Within MACE-MPA-0 (machine-learned potential), trigonal Nb3CoNi2Si3 (P3m1) is found to have an elastic constant C44 of 69.89 GPa, a Poisson's ratio (Hill average) of 0.348, a longitudinal speed of sound in a polycrystal of 6.035 km/s, a transverse speed of sound in a polycrystal of 2.913 km/s and an elastic Debye temperature of 393.7 K.
tetragonal Pb2Cd2SnS5 (I4mm) (+1% biaxial strain in the (110) plane) was studied in GAM, where its energy relative to the unstrained cell equals 0.836 meV/atom and its mean in-plane stress, positive in tension equals 0.709 GPa.
monoclinic Fe9Ge (C2/m) (no spin) was studied in GGA-PBEsol (remark: doubtful: the cells may differ in a second way, such as a distortion that only some of them made, so their differences needn't come from the stated change), where its density of states within about 0.2 eV of the Fermi level equals 1.143 states/eV per atom and its energy relative to the ferromagnetic start equals 154.7 meV per Fe atom.
GeC (P3m1) (-1% biaxial strain in the (0001) plane) was studied in r2SCAN+rVV10, where its lattice constant a equals 2.851 Å, its lattice constant c equals 10.62 Å, its density equals 5.636 g/cm³, its mean distance to the nearest neighbour equals 1.862 Å, its shortest distance from C to its first shell of neighbours equals 1.712 Å and its longest distance from C to its first shell of neighbours equals 1.976 Å.
rhombohedral MgFe2TaO6 (R3) was studied in GGA-PBEsol (remark: not the ground state), where its net moment equals 0.90 μB/atom.
Mg2Sc6N (Fm-3m) was studied in HSE, where its lowest optical phonon at the zone centre (negative if imaginary) equals 66.01 cm⁻¹.
A15 Cr3Pt was studied in PET-OMat-S (machine-learned potential), where its volume equals 13.5 Å³/atom. In experiments on Cr3Pt (Pm-3n), the volume is 13.08 Å³/atom (diffraction).
Within r²SCAN, tetragonal Sr2Ca2AsBiO (I4mm) is found to have a mean electron mass of 0.23 m_e.